Calculated properties

Compound	Space group	Functional	Remark	Result	experiment
orthorhombic F<sub>2</sub>S<sub>3</sub>SnSr<sub>2</sub>	Pnma	optB88-vdW	-	lattice constant a 5.959 angstrom; cell length b 19.004 angstrom; cell length c 5.944 angstrom	a = 5.936, b = 18.842, c = 5.949 Å (diffraction, on the paper's own axes)
tetragonal Au<sub>2</sub>Tm	I4/mmm	optB86b-vdW	-	lattice constant a 3.663 angstrom; cell length c 8.920 angstrom	a = 3.644, c = 8.896 Å (diffraction)
PdCrO2	R-3m	HSEsol	-	lattice constant a 2.901 angstrom; cell length c 17.850 angstrom	a = 2.923, c = 18.093 Å (delafossite, 300 K, hexagonal setting, synchrotron X-ray powder diffraction)
hexagonal CSTi<sub>2</sub>	P6<sub>3</sub>/mmc	vdW-DF2	-	lattice constant a 3.282 angstrom; cell length c 11.465 angstrom	a = 3.2, c = 11.2 Å (hexagonal)
YBCO (Ba2YCu3O7)	-	vdW-DF-cx	-	lattice constant a 3.797 angstrom; cell length b 3.881 angstrom; cell length c 11.518 angstrom	a = 3.821, b = 3.885, c = 11.676 Å (diffraction, on the paper's own axes)
scheelite-type lead tungsten oxide	I4<sub>1</sub>/a	SCAN	-	lattice constant a 5.462 angstrom; cell length c 12.007 angstrom	a = 5.46, c = 12.002 Å (1 K, diffraction)
orthorhombic CoB (cobalt monoboride)	Pnma	DFT-PBE	-	lattice constant a 5.168 angstrom; cell length b 3.063 angstrom; cell length c 3.916 angstrom	a = 5.243, b = 3.037, c = 3.948 Å (diffraction, on the paper's own axes)
argyrodite Ag<sub>8</sub>GeS<sub>6</sub>	-	OFR2	it relaxed far from the starting structure	lattice constant a 15.046 angstrom; cell length b 7.399 angstrom; cell length c 10.517 angstrom	a = 15.147, b = 7.469, c = 10.584 Å (powder X-ray diffraction, on the paper's own axes)
hcp Dy	P63/mmc	BLYP	-	lattice constant a 3.654 angstrom; cell length c 5.685 angstrom	a = 3.59, c = 5.647 Å (hcp)
tetragonal La<sub>10</sub>OSe<sub>14</sub>	I4<sub>1</sub>/acd	DFT-PBEsol	-	lattice constant a 15.761 angstrom; cell length c 20.820 angstrom	a = 15.888, c = 21.014 Å (153 K, diffraction)
2H-tungsten(IV) selenide	-	r2SCAN+rVV10	-	lattice constant a 3.300 angstrom; cell length c 13.149 angstrom	a = 3.286 Å (2H)
orthorhombic Ba<sub>2</sub>GdInSe<sub>5</sub>	Cmc2<sub>1</sub>	BEEF-vdW	-	lattice constant a 4.356 angstrom; cell length b 19.293 angstrom; cell length c 13.581 angstrom	a = 4.269, b = 18.79, c = 13.269 Å (153 K, diffraction, on the paper's own axes)
rhombohedral NiCO<sub>3</sub> (nickelous carbonate)	R-3c	DFT-PBEsol	-	lattice constant a 4.570 angstrom; cell length c 14.500 angstrom	a = 4.598, c = 14.723 Å (calcite type, 299 K, X-ray diffraction)
L12 TaRh3	Pm-3m	r2SCAN-L	-	lattice constant a 3.889 angstrom	a = 3.86 Å (diffraction)
alpha-antimony sesquioxide	-	HSE06+D3	-	lattice constant a 10.974 angstrom	a = 11.16 Å (D6_1 (cubic), diffraction)
pyrite-type osmium(IV) sulfide	-	hybrid DFT (HSE06)	-	lattice constant a 5.604 angstrom	a = 5.62 Å (erlichmanite (pyrite type), synthetic)
rock-salt muriate of potash	Fm-3m	rVV10	-	lattice constant a 6.237 angstrom	a = 6.28 Å (298 K, x-ray diffraction)
monoclinic Tl<sub>2</sub>Te<sub>3</sub> (dithallium tritelluride)	Cc	rev-vdW-DF2	-	lattice constant a 11.980 angstrom; cell length b 6.731 angstrom; cell length c 10.297 angstrom; lattice angle β 122.51 °	-
orthorhombic Ga<sub>2</sub>S<sub>5</sub>Sn<sub>2</sub>	Pna2<sub>1</sub>	AM05	-	lattice constant a 12.481 angstrom; cell length b 6.285 angstrom; cell length c 10.862 angstrom	a = 12.41, b = 6.22, c = 10.88 Å (diffraction, on the paper's own axes)
chalcopyrite CuSe<sub>2</sub>Tl	-	DFT (r2SCAN)	-	lattice constant a 5.890 angstrom; cell length c 11.838 angstrom	a = 5.844, c = 11.65 Å (chalcopyrite, L.T., 298 K)
monoclinic H<sub>2</sub>Mg<sub>7</sub>O<sub>16</sub>Si<sub>4</sub>	C2	B3LYP	-	lattice constant a 10.265 angstrom; cell length b 11.673 angstrom; cell length c 5.697 angstrom; lattice angle β 126.32 °	-
chalcopyrite lithium gallium ditelluride	I-42d	DFT (r2SCAN)	-	lattice constant a 6.375 angstrom; cell length c 11.852 angstrom	a = 6.338, c = 11.701 Å (chalcopyrite, 300 K, powder XRD)
Bi12TiO20	I23	vdW-DF2	-	lattice constant a 10.564 angstrom	a = 10.176 Å (γ, bcc sillenite)
zircon-type neodymium orthovanadate	-	DFT (r2SCAN)	-	lattice constant a 7.362 angstrom; cell length c 6.437 angstrom	a = 7.33, c = 6.43 Å (diffraction)